First-principles data

- TiHf3Si8 (No. 21): PET-OMat-S (machine-learned potential) average volume per atom 15.8 Å3/atom
- orthorhombic cadmium stannate: DFT-PBEsol average volume per atom 12.6 Å3/atom; vs experiment: volume = 12.51 Å³/atom (diffraction)
- sodium lanthanum sulfide (NaLaS2) (No. 141): PET-OMAD-S (machine-learned potential) average volume per atom 24.9 Å3/atom
- SnSi3O8 (No. 12): DFT-PBEsol average volume per atom 8.9 Å3/atom
- Zn4HgSe3Te2 (No. 160): Stillinger-Weber (force field) average volume per atom 25.8 Å3/atom
- bismuth telluride (Bi2Te3) (No. 166): PBE+D3(BJ) average volume per atom 33.4 Å3/atom; vs experiment: volume = 33.87 Å³/atom (diffraction)
- GeSi3 (P3m1): DFT-PBEsol average volume per atom 20.6 Å3/atom
- Al2Ga2PBi2Sb (No. 5): PET-MAD-S 1.6 (machine-learned potential) average volume per atom 28.0 Å3/atom
- GaIn3N4 (No. 8): SevenNet-l3i5 (machine-learned potential) average volume per atom 14.9 Å3/atom
- InTl (No. 166): revPBE average volume per atom 30.6 Å3/atom
- Al2NP (No. 31): MACE-MPA-0 (machine-learned potential) average volume per atom 14.8 Å3/atom
- beta-GaS (P63/mmc): r²SCAN+D3(BJ)-ATM average volume per atom 21.7 Å3/atom; vs experiment: volume = 21.57 Å³/atom (diffraction)
- GaInTeSe (No. 46): PET-OMAD-S (machine-learned potential) average volume per atom 26.7 Å3/atom
- cubic perovskite cesium cadmium bromide (No. 221): DFT-r2SCAN average volume per atom 34.1 Å3/atom; vs experiment: volume = 30.28 Å³/atom (diffraction)
- Ba2SrZrSn2O9 (P3m1): DFT-PBE average volume per atom 14.6 Å3/atom
- NbTa2Ge6 (No. 21): DFT-PBE average volume per atom 16.4 Å3/atom
- Al2Zn (No. 164): DFT-PBEsol average volume per atom 15.6 Å3/atom
- AuAg2Rb3C6N6 (No. 2): PET-OMat-S (machine-learned potential) average volume per atom 27.7 Å3/atom
- NbTaTe8 (No. 89): DFT (LDA) average volume per atom 28.1 Å3/atom
- Al6As2PSb3 (No. 157): DFT-PBEsol average volume per atom 25.5 Å3/atom
- MnP-type cobalt monophosphide: MACE-MPA-0 (machine-learned potential) average volume per atom 11.3 Å3/atom; vs experiment: volume = 11.66 Å³/atom (diffraction)
- TiAsI (P3m1): rev-vdW-DF2 average volume per atom 25.2 Å3/atom
- MoNb2N3 (No. 63): PET-MAD-S 1.6 (machine-learned potential) average volume per atom 10.5 Å3/atom
- titanium carbide (TiC) (No. 194): PET-OMAD-S (machine-learned potential) average volume per atom 12.0 Å3/atom; vs experiment: TiC (Fm-3m): volume = 10.13 Å³/atom (diffraction)